Calculated properties

| Crystal | Symmetry | Case | Functional | Remark | Result | experimental value |
|---|---|---|---|---|---|---|
| YTiTa$_{2}$O$_{8}$ | #82 | - | mBJ | - | largest spin moment on one atom 0.903 μB | - |
| chlorotrifluoromethane | #36 | - | DD-r²SCANH | - | calculated smallest direct gap 12.35 eV | - |
| Ba$_{2}$Fe$_{2}$OSe$_{2}$Br$_{2}$ | #139 | - | DFT-r2SCAN | doubtful: the cell is unstable against strain in DFT | elastic constant C11 61.19 GPa; elastic constant C12 82.70 GPa; elastic constant C13 28.87 GPa; elastic constant C33 84.23 GPa; elastic constant C44 26.16 GPa | - |
| Ba$_{6}$Se$_{4}$S | #12 | - | DFT-r2SCAN | - | formation energy -2.14 eV/atom | - |
| Na6Fe2O5 | Cm | - | MACE-MPA-0 (machine-learned potential) | without LO-TO splitting | highest zone-center phonon frequency 602 cm-1 | - |
| Hg2NI | P63/mmc | on the lattice of Hg2NBr | DSH+SOC | - | calculated smallest direct gap 2.322 eV | - |
| CuMoO4-III | P-1 | - | DFT-r2SCAN | not the ground state | volume 11.1 Å³/atom | volume = 11.13 Å³/atom (diffraction) |
| NpIr$_{2}$Si$_{2}$ | #129 | +2.25% uniaxial strain along [001] | MS-PBEl | not the ground state | net magnetic moment 0.72 μB/atom | - |
| TaCo | #62 | - | DFT-HSE06 | - | density of states within about 0.2 eV of the Fermi level 0.269 states/eV per atom | - |
| ordered W$_{0.5}$Mo$_{0.5}$P$_{1.25}$As$_{0.75}$ | #8 | at 1.5 GPa | PET-OMAD-S (machine-learned potential) | - | volume 15.2 Å³/atom | - |
| La$_{3}$Au$_{3}$Sb$_{2}$AsH$_{3}$ | #146 | - | DFT-r2SCAN | - | hole mass (harmonic mean over directions) 0.178 m_e; shear modulus (Hill average) 42.32 GPa; Young's modulus (Hill average) 107.8 GPa; elastic constant C11 161.8 GPa; elastic constant C12 60.11 GPa | - |
| La$_{2}$Y$_{3}$LuO$_{9}$ | #156 | - | mBJ | - | calculated smallest direct gap 5.025 eV | - |
| lithium potassium tungstate | #82 | - | DFT-r2SCAN | - | volume 19.1 Å³/atom | - |
| MoPd$_{4}$Ag | #47 | - | WC | - | density of states within about 0.2 eV of the Fermi level 0.608 states/eV per atom | - |
| YbRuIn$_{2}$ | #63 | - | MACE-MPA-0 (machine-learned potential) | - | bulk modulus 53 GPa | - |
| PdNiSi | #129 | - | DFT-PBEsol | - | elastic constant C33 367.6 GPa; elastic constant C44 84.09 GPa; Poisson's ratio (Hill average) 0.335; longitudinal speed of sound in a polycrystal 6.016 km/s; transverse speed of sound in a polycrystal 3.000 km/s; elastic Debye temperature 432.8 K | - |